According to r²SCAN, the orthorhombic HfZrN(011) surface (#31) (remark: on the Zr side of (011), with the saddle 1.12 eV below the gas) has a dissociative adsorption barrier of gas-phase H₂O (r2SCAN) of 0.00 eV.

At the HSE level, orthorhombic CaLaCr₂O₆ (#31) shows a calculated smallest direct band-gap energy Eg,dir of 1.33 eV.

According to r²SCAN, orthorhombic strontium hafnium oxide (#62) has a D_calc of 7.64 g/cc, an energy relative to the most stable decomposition products of -49 meV/atom and an E_coh of 6.99 eV per atom. In the lab, it shows a density of 7.6 g/cm³ (orthorhombic perovskite).

According to r²SCANh, monoclinic Cu₁₆Al₁₆PoSe₁₆S₁₅ (#5) has a calculated energy band gap of 2.40 eV.

According to RPBE, the tetragonal SrNiSn₃(112) surface (#107) (remark: on the Ni side of (112), C next to Ni and Sr, O to Ni, Sn and Sr) has an E_ads(dissociated CO₂, adjacent fragments, RPBE) of -0.28 eV.

According to evGW0, monoclinic Sc₂Ti₂O₇ (#12) has a calculated energy band gap of 6.46 eV.

At the r²SCAN level, rock salt yttrium monocarbide shows a D_calc of 5.09 g/cc, an E_coh of 5.95 eV per atom and a DOS(EF) of 0.793 per eV per atom.

According to r²SCAN, CuIn12V3O28 (P1) has a D_calc of 6.54 g/cc and an E_coh of 4.68 eV per atom.

According to r²SCAN, perovskite YVO₃ (#62) has a formation enthalpy of -3.30 eV per atom.

At the r²SCAN level, monoclinic PdSi₃₁B₁₆P₁₆ (#5) shows a volume per atom of 15.2 Å^3/atom.

According to r²SCAN, rhombohedral Zr₃C (#166) has a formation enthalpy of -0.47 eV per atom.

According to r²SCAN, cubic ZrGa (#225) has a volume per atom of 20.7 Å^3/atom. In the lab, ZrGa (I41/amd) shows a volume of 19.20 Å³/atom (diffraction).